Calculated properties

formula & space group & system & method & result & expt. \\
\hline
HfScN & P$\bar{6}$m2, No. 187 & - & HSE12s & lowest zone-center optical phonon frequency (negative if imaginary) 51.29 cm⁻¹ & - \\
TiNH & F$\bar{4}$3m, No. 216 & [001]–[110] shear strain: +1.5% & DFT-HSE06 & lowest zone-center optical phonon frequency (negative if imaginary) 154.8 cm⁻¹ & - \\
Fe3Ge & Fm-3m & -2.4% uniaxial strain along [111] & DFT-PBEsol & volume per atom 11 Å^3/atom & unstrained Fe3Ge (P63/mmc): volume = 12.21 Å³/atom (diffraction) \\
NbB$_{3}$ & R$\bar{3}$m, No. 166 & - & vdW-DF3-opt2 & density of states within about 0.2 eV of the Fermi energy 0.419 states/eV per atom & - \\